formula, symmetry, system, theory, remark, result, measured
FeRhPtAl, "Pmmm, no. 47", -, LDA, -, density of states within about 0.2 eV of the Fermi energy 0.979 states/eV per atom; average vF 2.532 10⁵ m/s; spin polarization around the Fermi energy -72.91 %; max. atomic spin moment ms 2.976 Bohr magnetons, -
RuNi2Cu2, "C2/m, no. 12", -1.5% equibiaxial strain in (100), PBEsol, -, density of states within about 0.2 eV of the Fermi energy 1.136 states/eV per atom; spin polarization around the Fermi energy -20.14 %; max. atomic spin moment ms 0.915 Bohr magnetons; strain energy Es 4.385 meV per atom; average of the two in-plane principal stresses (tension taken as positive) -4.081 GPa, -
Pb3HgS3Se, "Pm, no. 6", -, PET-OMat-S+D3(BJ) (machine-learned potential), -, softest optical mode frequency at q = 0 (negative if unstable) -25.42 cm⁻¹, -
L12 TaRh3, -, -, PBEsol+SOC, doubtful: it includes the strain energy of another functional's geometry, ΔEf -0.6 eV/atom, -
As2Se3, -, freestanding sheet, HSE06@PBE, -, ionization potential (IP) 5.7 eV, -
SnZrGe2Se8, "Pmm2, no. 25", -, LDA, -, density of states within about 0.4 eV of the Fermi energy 0.468 states/eV per atom, -
MnFeTi4O8, F-43m, -1% biaxial strain in the (001) plane, PBEsol, -, V/N 11 Å³/atom, -
TiTe2, -, sheet, LDA, -, softest optical mode frequency at q = 0 (negative if unstable) 97.41 cm⁻¹, -
InGaAsP, "R3m, no. 160", -, PBEsol, -, incompressibility 65 GPa, -
hexagonal K3Sb, -, -, r2SCAN, -, V/N 43 Å³/atom, volume = 42.02 Å³/atom (diffraction)
Ta5NbN3, Cm, -, r2SCAN, -, V/N 13 Å³/atom, -
anatase-type SnO2, "I4_1/amd, no. 141", -4.5% equibiaxial strain in (100), HSE06@PBE, -, calculated electronic band gap 3.8 eV, unstrained SnO2 (phase not stated): band gap = 3.5 eV (before swift heavy ion irradiation)
In, "Fm-3m, no. 225", -, LDA, -, density of states within about 0.2 eV of the Fermi energy 0.457 states/eV per atom; average vF 14.61 10⁵ m/s; stiffness matrix element C11 47.35 GPa; stiffness matrix element C12 48.97 GPa; stiffness matrix element C44 9.70 GPa, -
Na2TaNbO6, "Pmm2, no. 25", -, r2SCAN, -, calculated electronic band gap 2.6 eV, -
CrFeAlSb, "P2_1, no. 4", "+2% strain along the [001] axis, no transverse cell relaxation", PBE, -, max. atomic spin moment ms 2.171 Bohr magnetons; strain energy Es 3.537 meV per atom; tension-positive uniaxial stress 3.625 GPa, -
Ti3AlN, Pm-3m, at 3 GPa, TPSS, -, calculated electronic band gap 0.0 eV, -